orthorhombic Mo₂O₃Se₃ (Cmm2, #35), at 4 GPa by r2SCAN meta-GGA => calculated band gap 0.00 eV
hexagonal ClFPb (P6₃/mmc, #194), -1% uniaxial strain along [0001] by SCAN => volume 20.4 Å³/atom; vs observed: unstrained ClFPb (P4/nmm): volume 20.31 Å³/atom (diffraction)
hexagonal CInScTa (P6̄m2, #187) by LAK => density of states within about 0.4 eV of the Fermi level 0.279 states/eV per atom
SrPbTi2O6 (Fm-3m) by MACE-MPA-0 (machine-learned potential) (remark: without LO-TO splitting) => top optical phonon 779 cm-1
SnSi4C5 (R3m), +3% biaxial strain in the (0001) plane by MACE-MPA-0+D3(BJ) (machine-learned potential) => energy relative to the unstrained cell 28.12 meV/atom, mean in-plane stress, positive in tension 12.33 GPa
α-Ga2O3 (R-3c), -3% biaxial strain in the (0001) plane by GGA-PBEsol => lattice constant a 4.855 Å, lattice constant c 13.78 Å, density 6.642 g/cm³, mean distance to the nearest neighbour 1.904 Å, shortest distance from Ga to its first shell of neighbours 1.904 Å, longest distance from Ga to its first shell of neighbours 2.052 Å; vs observed: unstrained Ga2O3 (R-3c): a = 4.982, c = 13.433 Å (powder); unstrained Ga2O3 (α (corundum), R-3c): density 6.4762 g/cm³ (297 K, X-ray density)
rutile CrO2 (P42/mnm), started as Pnnm by GGA-PBEsol => density 4.994 g/cm³, mean distance to the nearest neighbour 1.886 Å, lattice constant a 4.397 Å, lattice constant c 2.889 Å, shortest distance from Cr to another atom 1.886 Å; vs observed: density 4.83 g/cm³ (rutile), a = 4.423, c = 2.918 Å (rutile, powder XRD)
WSe3 (Pm-3m) by GGA-PBEsol => volume 29.3 Å³/atom
orthorhombic AlN₄Sc₃ (Pmmm, #47) by GGA-PBE => calculated smallest direct gap 0.321 eV
Ti2GeO6 (C2) by MACE-MPA-0 (machine-learned potential) => shear modulus (Hill average) 17.01 GPa, Young's modulus (Hill average) 39.45 GPa, Poisson's ratio (Hill average) 0.160, longitudinal speed of sound in a polycrystal 3.956 km/s, transverse speed of sound in a polycrystal 2.518 km/s, elastic Debye temperature 313.4 K
trigonal S₄SnTi (P3̄m1, #164) by GW (G0W0 from PBE) => calculated smallest direct gap 1.580 eV
orthorhombic SnTe₄Zr (Cmmm, #65) by r2SCAN meta-GGA => energy of formation -0.43 eV/atom